{"compound": "MgAl₃B₈", "space_group": "Pmmm", "system": "biaxially strained by +3.6% in the (001) plane", "method": "PET-MAD-S 1.6 (machine-learned potential)", "remark": "without LO-TO splitting", "top zone-centre optical mode [cm⁻¹]": 896}
{"compound": "MoTe2", "system": "sheet", "method": "Stillinger-Weber (force field)", "remark": "without LO-TO splitting", "top zone-centre optical mode [cm⁻¹]": 331}
{"compound": "Sr₂Au₃Sb₃O₈", "space_group": "R32", "method": "SevenNet-0 (machine-learned potential)", "remark": "without LO-TO splitting", "top zone-centre optical mode [cm⁻¹]": 424}
{"compound": "Na2NCl", "space_group": "P-6m2", "method": "PET-MAD-S 1.6 (machine-learned potential)", "remark": "without LO-TO splitting", "top zone-centre optical mode [cm⁻¹]": 1432}
{"compound": "MgGeN2", "space_group": "R3m", "method": "PBE+D3(BJ)", "remark": "without LO-TO splitting", "top zone-centre optical mode [cm⁻¹]": 793}
{"compound": "Ca2PI", "space_group": "R-3m", "system": "+1.2% uniaxial strain along [11-20]", "method": "PBE", "remark": "without LO-TO splitting", "top zone-centre optical mode [cm⁻¹]": 246}
{"compound": "Rb₂ZnSeSO₆", "space_group": "R-3m", "method": "SevenNet-0 (machine-learned potential)", "remark": "without LO-TO splitting", "top zone-centre optical mode [cm⁻¹]": 906}
{"compound": "Li₂AuAlN₂", "space_group": "Pmn2₁", "method": "PET-MAD-S 1.6 (machine-learned potential)", "remark": "without LO-TO splitting", "top zone-centre optical mode [cm⁻¹]": 782}
{"compound": "In₃BP₂As₂", "space_group": "Cm", "method": "GFN1-xTB (tight binding)", "remark": "without LO-TO splitting", "top zone-centre optical mode [cm⁻¹]": 635}
{"compound": "Ga3AlAs4", "space_group": "P-4m2", "system": "+1% biaxial strain in the (001) plane", "method": "PET-OMat-S (machine-learned potential)", "remark": "without LO-TO splitting", "top zone-centre optical mode [cm⁻¹]": 360}
{"compound": "t-tellurium", "system": "under 1.5 GPa", "measured": "Te (P3221) at ambient pressure: highest zone-centre phonon 141 cm⁻¹ (Raman at room temperature)", "method": "PBE+D3(BJ)", "remark": "without LO-TO splitting", "top zone-centre optical mode [cm⁻¹]": 128}
{"compound": "HgO₂ (mercury peroxide)", "space_group": "Pa-3", "method": "PBE", "remark": "without LO-TO splitting", "top zone-centre optical mode [cm⁻¹]": 757}
{"compound": "YLuSi₂O₇", "space_group": "C2", "method": "MACE-MPA-0 (machine-learned potential)", "remark": "without LO-TO splitting", "top zone-centre optical mode [cm⁻¹]": 1039}
{"compound": "Mg₅HgO₆", "space_group": "Cmmm", "method": "MACE-MPA-0 (machine-learned potential)", "remark": "without LO-TO splitting", "top zone-centre optical mode [cm⁻¹]": 570}
{"compound": "Pb2TiHfO6", "space_group": "Pmm2", "method": "MACE-MPA-0 (machine-learned potential)", "remark": "without LO-TO splitting", "top zone-centre optical mode [cm⁻¹]": 690}
{"compound": "Bi₄O₄Cl₃Br", "space_group": "Amm2", "method": "SevenNet-0+D3(BJ) (machine-learned potential)", "remark": "without LO-TO splitting", "top zone-centre optical mode [cm⁻¹]": 477}
{"compound": "W₂GeSi₃", "space_group": "Cmmm", "method": "PET-OMAD-S (machine-learned potential)", "remark": "without LO-TO splitting", "top zone-centre optical mode [cm⁻¹]": 406}
{"compound": "Al₆TeO₁₂", "space_group": "R-3", "method": "PET-OMat-S+D3(BJ) (machine-learned potential)", "remark": "without LO-TO splitting", "top zone-centre optical mode [cm⁻¹]": 792}
{"compound": "TiNiSi₄", "space_group": "Amm2", "method": "SevenNet-l3i5 (machine-learned potential)", "remark": "without LO-TO splitting", "top zone-centre optical mode [cm⁻¹]": 451}
{"compound": "ZrPtSi", "space_group": "F-43m", "method": "PBE", "remark": "without LO-TO splitting", "top zone-centre optical mode [cm⁻¹]": 254}
{"compound": "WC-type molybdenum mononitride", "method": "PET-OMAD-S (machine-learned potential)", "remark": "without LO-TO splitting", "top zone-centre optical mode [cm⁻¹]": 486}
{"compound": "Ga3PAs2", "space_group": "Imm2", "system": "-2.25% uniaxial strain along [001], other dimensions held", "method": "GFN1-xTB (tight binding)", "remark": "without LO-TO splitting", "top zone-centre optical mode [cm⁻¹]": 321}
{"compound": "Mg₃ZnO₄", "space_group": "C2/m", "method": "MACE-MPA-0 (machine-learned potential)", "remark": "without LO-TO splitting", "top zone-centre optical mode [cm⁻¹]": 524}
{"compound": "Sc3Al2BN6", "space_group": "C2/m", "method": "MACE-MPA-0 (machine-learned potential)", "remark": "without LO-TO splitting", "top zone-centre optical mode [cm⁻¹]": 1299}